{"compound": "K2SeBr6", "space_group": "Fm-3m, #225", "system": "+0.5% equibiaxial strain in (001)", "method": "PET-OMAD-S (machine-learned potential)", "strain energy [meV atom⁻¹]": 0.078, "mean in-plane normal stress in the tension-positive convention [GPa]": 0.086}
{"compound": "Hg5Se2Te3", "space_group": "Cm, #8", "method": "MACE-MPA-0+D3(BJ) (machine-learned potential)", "heat of formation [eV per atom]": -0.13}
{"compound": "InAlPAs", "space_group": "P3m1, #156", "method": "GGA-PBE", "lowest Γ-point phonon frequency excluding acoustic modes (imaginary reported as negative) [cm^-1]": 67.44}
{"compound": "GaAlO3", "space_group": "R3c, #161", "method": "GW (G₀W₀@PBE)", "calculated E_gap [eV]": 6.16, "experiment": "GaAlO3 (alloy, R-3c): band gap = 6.45 eV (film, XPS energy-loss onset)"}
{"compound": "BaNbSb2", "space_group": "I4/mmm, #139", "method": "revTPSS", "remark": "doubtful: it includes the strain energy of another functional's geometry", "heat of formation [eV per atom]": -0.61}
{"compound": "body-centered cubic Rb", "method": "vdW-DF", "K0 [GPa]": 7, "experiment": "bulk modulus = 2.6 GPa (cubic, 298 K)"}
{"compound": "Ga3InSb4", "space_group": "P3m1, #156", "method": "PET-MAD-S 1.6 (machine-learned potential)", "elastic stiffness coefficient c44 [GPa]": 21.92}
{"compound": "Hg3Bi2", "space_group": "Pn-3m, #224", "method": "r2SCAN meta-GGA", "calculated E_gap [eV]": 0.00}
{"compound": "WVS2Te2", "space_group": "P3m1, #156", "system": "+3% equibiaxial strain in (0001)", "method": "DFT-LDA", "D(EF) [states/eV per atom]": 0.462, "spin polarization near the Fermi level [%]": -66.30, "maximum atom-resolved spin moment [μ_B]": 0.553}
{"compound": "Sr2HfZrO6", "space_group": "P4/mmm, #123", "system": "at 20 gigapascals", "method": "HSE06@PBE", "calculated minimum direct band gap [eV]": 5.647}
{"compound": "AlGaCO", "space_group": "R3m, #160", "system": "at 10 gigapascals", "method": "MACE-MPA-0 (machine-learned potential)", "lowest Γ-point phonon frequency excluding acoustic modes (imaginary reported as negative) [cm^-1]": 127.5}
{"compound": "CuZrH6", "space_group": "R-3m, #166", "method": "GGA-PBEsol", "average DOS within approximately ±0.2 eV of the Fermi level [states/eV per atom]": 0.157}
{"compound": "InAlN2", "space_group": "Cm", "system": "Cm order with 54% unlike pairs", "method": "PBE+D3", "remark": "doubtful: it includes the strain energy of another functional's geometry", "energy relative to the P3m1 ordering [meV atom⁻¹]": -37.37}
{"compound": "Cd2AsI", "space_group": "R3m, #160", "method": "PBE+D3(BJ)", "theoretical density [g cm⁻³]": 5.371, "avg. NN distance rNN [Å]": 2.680, "a [Å]": 4.506, "length of lattice vector c [Å]": 22.51, "d_avg (Cd site to first-shell neighbours) [Å]": 2.589}
{"compound": "WMoSe4", "space_group": "C2/m", "system": "-3% uniaxial strain along [010]", "method": "optB88-vdW", "remark": "doubtful", "average electron effective mass [m0]": 0.48}
{"compound": "Ni2Ge", "space_group": "P63/mmc, #194", "system": "at 15 gigapascals", "method": "PET-OMat-S (machine-learned potential)", "volume per atom [Å³ per atom]": 11.0}
{"compound": "CoAgAl2", "space_group": "P4/mmm, #123", "method": "GGA-PBEsol", "theoretical density [g cm⁻³]": 6.726, "avg. NN distance rNN [Å]": 2.540, "a [Å]": 2.851, "length of lattice vector c [Å]": 6.706, "average distance from the Ag site to its 14 nearest neighbors [Å]": 2.901}
{"compound": "Ge2SbGaTe5", "space_group": "P3m1, #156", "method": "DFT-LDA", "heat of formation [eV per atom]": -0.12}
{"compound": "TaNbCo4", "space_group": "F-43m, #216", "system": "ferromagnetic", "method": "GGA-PBE", "net spin moment [μB/atom]": 0.09}
{"compound": "MgTa2O6", "space_group": "P42/mnm, #136", "system": "at 4 gigapascals", "method": "SevenNet-0 (machine-learned potential)", "volume per atom [Å³ per atom]": 11.5, "experiment": "MgTa2O6 (P42/mnm) at ambient pressure: volume = 11.38 Å³/atom (diffraction)"}
{"compound": "Y2TaNbO8", "space_group": "C222, #21", "system": "at 3 gigapascals", "method": "GGA-PBE", "volume per atom [Å³ per atom]": 14.7}
{"compound": "Pd5NiGe3", "space_group": "Amm2, #38", "system": "+3.6% uniaxial deformation along [010], cell otherwise fixed", "method": "GGA-PBEsol", "average DOS within approximately ±0.2 eV of the Fermi level [states/eV per atom]": 0.245, "strain energy [meV atom⁻¹]": 13.72, "uniaxial stress (tension positive) [GPa]": 8.215}
{"compound": "Na2TaNbO6", "space_group": "R3, #146", "system": "+1.5% biaxial strain parallel to (0001), zero out-of-plane strain", "method": "AM05", "remark": "doubtful: the k-points may have missed a band edge, or a crossing of bands", "average electron effective mass [m0]": 2.92}
{"compound": "Ga4Al2PAs5", "space_group": "Cm, #8", "system": "+1.5% equibiaxial strain in (100)", "method": "GGA-PBEsol", "volume per atom [Å³ per atom]": 22.8}
{"compound": "rock-salt SnS", "space_group": "Fm-3m", "method": "GGA-PBE", "volume per atom [Å³ per atom]": 24.9, "experiment": "volume = 24.39 Å³/atom (diffraction)"}
{"compound": "In2PSb", "space_group": "P3m1", "system": "-0.5% biaxial strain in the (11-20) plane", "method": "GGA-PBEsol", "strain energy [meV atom⁻¹]": 0.442, "mean in-plane normal stress in the tension-positive convention [GPa]": -0.471}
{"compound": "CsKClI", "space_group": "R3m, #160", "method": "GGA-PBE", "remark": "without LO-TO splitting", "maximum zone-center phonon frequency (no LO-TO splitting) [cm^-1]": 110}
{"compound": "Ge2Sb2Se5", "space_group": "Cm, #8", "method": "r2SCAN meta-GGA", "d_avg (Se site to first-shell neighbours) [Å]": 2.887}
{"compound": "Cr3Fe3Ni2C2", "space_group": "P-4m2", "system": "+1.6% uniaxial strain along [110]", "method": "DFT-LDA", "average DOS within approximately ±0.2 eV of the Fermi level [states/eV per atom]": 1.290, "spin polarization near the Fermi level [%]": -17.73, "maximum atom-resolved spin moment [μ_B]": 1.509}
{"compound": "HfTaTiSi6", "space_group": "P2, #3", "method": "SCAN", "remark": "doubtful: it includes the strain energy of another functional's geometry", "heat of formation [eV per atom]": -0.46}
{"compound": "Cd2AsCl", "space_group": "P-6m2, #187", "method": "r2SCAN meta-GGA", "heat of formation [eV per atom]": -0.40}
{"compound": "4H-SiC", "space_group": "P63mc, #186", "system": "+1.2% equibiaxial strain in (0001)", "method": "Tersoff (force field)", "volume per atom [Å³ per atom]": 10.3, "experiment": "unstrained SiC (R3m): volume = 10.36 Å³/atom (diffraction)"}